[DFT (r2SCAN)] C8H8I4 in P21/c: hole effective mass (harmonic mean over directions) = 1.257 m₀
[WC] CsCl-type BaSe: hole effective mass (harmonic mean over directions) = 0.322 m₀
[DFT (PBEsol)] PbCd3SeTe3 in Pmm2, +1% biaxial (001) strain at constant perpendicular cell length (remark: doubtful): hole effective mass (harmonic mean over directions) = 0.830 m₀
[DFT (PBEsol)] BaCrO4 in I41/a, at 5 GPa: hole effective mass (harmonic mean over directions) = 2.037 m₀
[mBJ] Ga2S3 in I41md, -2% [001] uniaxial strain: hole effective mass (harmonic mean over directions) = 0.919 m₀
[r2SCAN+D3(BJ)] Sr3Bi2Se4Te2 in R-3m: hole effective mass (harmonic mean over directions) = 0.723 m₀, modulus of rigidity (Hill average) = 22.53 GPa, polycrystalline Young's modulus (Hill) = 55.80 GPa, c11 = 77.38 GPa, c12 = 20.16 GPa
[r2SCAN+D3(BJ)-ATM] C4O2S4 in P21/c, at 0.5 GPa: hole effective mass (harmonic mean over directions) = 3.092 m₀
[mTASK] 2H-CuAlO2 (remark: doubtful): hole effective mass (harmonic mean over directions) = 4.750 m₀ [expt.: CuAlO2 (delafossite 3R, R-3m): hole mass 0.9 m_e (single crystal, in the basal plane, 300 K, ARPES)]
[HSE06+D3] CH3F in P21/c (remark: doubtful): hole effective mass (harmonic mean over directions) = 2.895 m₀
[r2SCAN+D3(BJ)] ordered Hf0.25Zr0.75Se3 in Cm, +1.5% [010] uniaxial strain: hole effective mass (harmonic mean over directions) = 0.654 m₀, strain-induced change in total energy = 2.073 meV per atom, tension-positive uniaxial stress = 1.834 GPa
[DFT (PBEsol)] Ag2O3 in Fdd2, -1% biaxial strain in the (100) plane: hole effective mass (harmonic mean over directions) = 2.718 m₀, strain-induced change in total energy = 1.471 meV per atom, mean biaxial stress (tension positive) = -1.702 GPa
[r2SCAN+D3(BJ)] GaB3N4 in Imm2, under 8 GPa: hole effective mass (harmonic mean over directions) = 0.759 m₀